DFT-HSE06 predicts that BaGaSiH in P3m1 has a theoretical minimum direct energy gap of 1.54 eV.
r2SCAN+rVV10 gives RbTlPb2S3 in P-1 a ρ of 6.28 g cm⁻³, a signed distance to the hull of all other phases (positive above) of 39 meV per atom and an E_coh of 3.38 eV/atom.
DFT-HSE06 gives Sr2OTe in P4/nmm a theoretical minimum direct energy gap of 2.84 eV, a ρ of 4.87 g cm⁻³ and a signed distance to the hull of all other phases (positive above) of 0 meV per atom.
r2SCAN+U predicts that CaCoO2 in Fd-3m has a magnetization M of 0.75 μB per atom.
DFT-r2SCAN predicts that Hf3Ru5B2 in P4/mbm (spin-unpolarized) has an enthalpy of formation of -0.73 eV/atom.
r2SCAN with spin-orbit coupling gives NaIO3 in R3c a valence-band-edge spin splitting calculated with r²SCAN of 20 meV, a r2SCAN-calculated Rashba SOC parameter α of the VB edge of 0.38 eV Å, a fraction of the valence-band-edge spin texture along a single axis (r2SCAN) of 50 %, an overall proportion of VBM spin polarization along one axis from r2SCAN of 50 % and a CBM spin splitting (r2SCAN) of 51 meV.
DFT-HSE06 predicts that IrSeI in P3m1 has a theoretical minimum direct energy gap of 1.66 eV.
DFT-r2SCAN gives K3AlAs2O6 in P-3m1 a cell volume per atom of 14.9 A^3/atom.
r2SCAN+U predicts that Fe3F8 in C2/m has a ρ of 3.79 g cm⁻³ and a signed distance to the hull of all other phases (positive above) of 79 meV per atom.
DFT-r2SCAN gives Mo2I3Cl3 in Cc a ρ of 4.41 g cm⁻³, a signed distance to the hull of all other phases (positive above) of 45 meV per atom and an E_coh of 3.13 eV/atom.
DFT-r2SCAN predicts that VCrRh6 in Fm-3m has a cell volume per atom of 13.5 A^3/atom.
DFT-r2SCAN predicts that Lu2Rh3Sn in P6_3/mmc has an enthalpy of formation of -0.86 eV/atom.
DFT-r2SCAN predicts that LiBaMnSb2 in I-4m2 has a magnetization M of 0.80 μB per atom.
DFT-r2SCAN gives LaCu4F12 in Immm a cell volume per atom of 13.6 A^3/atom.
DFT-r2SCAN gives YbNiSb half-Heusler a ρ of 9.32 g cm⁻³ and an E_coh of 3.84 eV/atom.
r2SCAN+U gives NiFeO3 in R-3 (remark: the magnetic order is undecided) a site magnetic moment (max.) of 3.51 Bohr magnetons, a spontaneous magnetization of 0.48 T, a magnitude of the spin polarization at the Fermi level of 100 % and an energy gain of the FM state over the most stable alternative spin configuration of -57 meV per magnetic atom.
DFT-r2SCAN gives CePt2Al3 in P6/mmm a site magnetic moment (max.) of 0.80 Bohr magnetons, a spontaneous magnetization of 0.00 T, a magnitude of the spin polarization at the Fermi level of 0.0 % and an energy gain of the FM state over the most stable alternative spin configuration of -8 meV per magnetic atom.
r2SCAN+rVV10 predicts that NaTl2Ag3S3 in P6_3/mmc has a cell volume per atom of 22.3 A^3/atom.
DFT-r2SCAN gives Lu3YN4 in P4/mmm an enthalpy of formation of -2.03 eV/atom.
DFT-HSE06 predicts that GaTeI in Pnnm has a theoretical bandgap of 2.35 eV.
DFT-r2SCAN predicts that Be3H4F2 in P1 has an enthalpy of formation of -1.17 eV/atom.
Measurements on LuGaO3 (phase not stated) find a density of 8.8 g/cm³. DFT-r2SCAN gives perovskite LuGaO3 in Pnma a ρ of 9.12 g cm⁻³, a signed distance to the hull of all other phases (positive above) of 35 meV per atom and an E_coh of 6.11 eV/atom.
Experiment gives Cr2N (P-31m) a volume of 9.97 Å³/atom (diffraction). DFT-r2SCAN predicts that hexagonal Cr2N (spin-unpolarized) has a cell volume per atom of 9.5 A^3/atom.
Measurements on LiNbO3 (R3c) find a smallest direct gap of 4.3 eV (single crystal, 298 K, direct transition). DFT-HSE06 predicts that LiNbO3 in Cmme has a theoretical minimum direct energy gap of 5.02 eV.
DFT-r2SCAN predicts that VCrAs2 in P4/mmm has a theoretical bandgap of 0.00 eV.
r2SCAN+U predicts that MgMnF3 in Pm-3m has a ρ of 3.53 g cm⁻³ and a signed distance to the hull of all other phases (positive above) of 469 meV per atom.
DFT-HSE06 predicts that HgCdAsI2 in P2_1/c has a theoretical bandgap of 1.70 eV.
r2SCAN+U predicts that BaFeTeO6 in C222_1 has a cell volume per atom of 14.9 A^3/atom.
r2SCAN+U gives Pb2Fe2O5 in Fdd2 a magnetization M of 0.00 μB per atom.
r2SCAN+rVV10, from the elastic constants gives Na2RaSb2 in I4/mmm a v_L (polycrystal) of 3.30 km s⁻¹, a transverse elastic wave velocity v_t of the polycrystalline material of 1.97 km s⁻¹ and a Debye temperature θ_D calculated from elastic constants of 201 K.
DFT-PBE gives Pb2SiS4 in P2_1 an enthalpy of formation of -0.61 eV/atom.
DFT-r2SCAN predicts that GdW2BeB5 in P6_3/mmc has a shear modulus of 210 GPa and a modulus of elasticity of 492 GPa.